{"formula": "VTe2 (vanadium(IV) telluride)", "sg": "R3m, rhombohedral", "case": "P = 1 GPa", "xc": "r²SCAN+D3(BJ)", "volume [Å³ per atom]": 24.9, "experimental value": "VTe2 (C2/m) at ambient pressure: volume = 24.47 Å³/atom (diffraction)"}
{"formula": "Bi2Ir2O7 (bismuth iridate)", "sg": "Fd-3m, cubic", "case": "-1.5% biaxial strain parallel to (111)", "xc": "DFT (r2SCAN)", "volume [Å³ per atom]": 12.4}
{"formula": "BaBi2HfO6", "sg": "R3, rhombohedral", "xc": "AM05", "volume [Å³ per atom]": 16.4}
{"formula": "NCl", "sg": "F-43m", "xc": "rev-vdW-DF2", "volume [Å³ per atom]": 17.2}
{"formula": "CsCl-type lead sulphide", "case": "P = 1.5 GPa", "xc": "r²SCAN+D3(BJ)", "volume [Å³ per atom]": 23.0, "experimental value": "PbS (Fm-3m) at ambient pressure: volume = 26.06 Å³/atom (250 K, diffraction)"}
{"formula": "SnHg2STe2", "sg": "C2/m, monoclinic", "xc": "DFT (r2SCAN)", "volume [Å³ per atom]": 27.7}
{"formula": "CsRbRhCl4Br2", "sg": "I-4m2, tetragonal", "xc": "DFT (r2SCAN)", "volume [Å³ per atom]": 29.9}
{"formula": "Ti2VAu", "sg": "P42/mmc, tetragonal", "xc": "hybrid DFT (HSE06)", "volume [Å³ per atom]": 15.5}
{"formula": "TiMo3S4Se4", "sg": "P3m1, trigonal", "xc": "r²SCAN+D3(BJ)", "volume [Å³ per atom]": 19.5}
{"formula": "CoAg2Sn4", "sg": "C2/m, monoclinic", "xc": "optPBE-vdW", "volume [Å³ per atom]": 22.1}
{"formula": "Ru3Co3Ni", "sg": "I4mm, tetragonal", "case": "-3% biaxial strain parallel to (001)", "xc": "DFT (PBEsol)", "volume [Å³ per atom]": 11.3}
{"formula": "MgCd2Hg2Te5", "sg": "C2/m, monoclinic", "case": "P = 8 GPa", "xc": "DFT (r2SCAN)", "volume [Å³ per atom]": 25.0}
{"formula": "Hf3Fe", "sg": "Cmcm, orthorhombic", "xc": "DFT (r2SCAN)", "volume [Å³ per atom]": 19.0}
{"formula": "Zr2Mo3WO16", "sg": "P1, triclinic", "case": "+1% biaxial strain parallel to (001)", "xc": "DFT (PBEsol)", "volume [Å³ per atom]": 13.0}
{"formula": "BaLa2Ir", "sg": "R-3m, rhombohedral", "xc": "r²SCAN+SOC", "volume [Å³ per atom]": 41.5}
{"formula": "HfTaZr", "sg": "I4mm, tetragonal", "xc": "DFT (PBEsol)", "volume [Å³ per atom]": 20.2}
{"formula": "CoFe7B4", "sg": "Amm2, orthorhombic", "case": "P = 9 GPa", "xc": "DFT (PBEsol)", "volume [Å³ per atom]": 8.3}
{"formula": "TaTiCo6", "sg": "Pmm2, orthorhombic", "case": "-1% biaxial strain parallel to (001)", "xc": "EAM (force field)", "volume [Å³ per atom]": 12.3}
{"formula": "Rb2MnBr4", "sg": "Fmmm, orthorhombic", "case": "uniaxial strain ∥ [001]: -1%", "xc": "DFT (r2SCAN)", "volume [Å³ per atom]": 34.3}
{"formula": "C6H6GaIO2", "sg": "P-1, triclinic", "xc": "HSE06+D3", "volume [Å³ per atom]": 12.9}
{"formula": "Pd2AlSn", "sg": "P21/c", "case": "-2.4% uniaxial strain along [001]", "xc": "r²SCAN+D3(BJ)-ATM", "volume [Å³ per atom]": 17.1}
{"formula": "TiSnPtSe6", "sg": "P3m1, trigonal", "case": "uniaxial strain ∥ [1-100]: -1%", "xc": "rev-vdW-DF2", "volume [Å³ per atom]": 23.0}
{"formula": "Ge4Si7C", "sg": "Pm, monoclinic", "xc": "PET-OMAD-S (machine-learned potential)", "volume [Å³ per atom]": 18.9}
{"formula": "brookite TiO2", "sg": "Pbca", "xc": "Buckingham (force field)", "volume [Å³ per atom]": 10.6, "experimental value": "volume = 10.72 Å³/atom (diffraction)"}
{"formula": "Cs6TaNbTe8", "sg": "P-43m, cubic", "xc": "SCAN", "volume [Å³ per atom]": 48.7}
{"formula": "Au", "sg": "I4/mmm", "xc": "DFT (LDA)", "volume [Å³ per atom]": 17.0, "experimental value": "Au (Fm-3m): volume = 16.96 Å³/atom (diffraction)"}
{"formula": "Y3AsS", "sg": "P21/m, monoclinic", "xc": "DFT (r2SCAN)", "volume [Å³ per atom]": 25.3}
{"formula": "U2OsC2", "sg": "I4/mmm", "xc": "DFT (PBEsol)", "volume [Å³ per atom]": 14.4}
{"formula": "TaW7", "sg": "C2/m, monoclinic", "case": "uniaxial strain ∥ [100]: -0.8%", "xc": "DFT (PBEsol)", "volume [Å³ per atom]": 15.8}
{"formula": "CaSn2Te3", "sg": "P-3m1, trigonal", "xc": "hybrid DFT (HSE06)", "volume [Å³ per atom]": 32.6}
{"formula": "CaCoIn2", "sg": "Cmcm", "xc": "optPBE-vdW", "volume [Å³ per atom]": 21.9}
{"formula": "Mg3N2", "sg": "P63/mmc", "xc": "PBEsol+D3(BJ)", "volume [Å³ per atom]": 12.2}